Simulation summary

crystal, symmetry, method, volume [Å³ per atom], lab value
monoclinic IrGd2LiO6, No. 14, DFT (r2SCAN), 12, -
orthorhombic NiLaO3, No. 74, r²SCAN+U, 11, NiLaO3 (R-3c): volume = 11.25 Å³/atom (diffraction)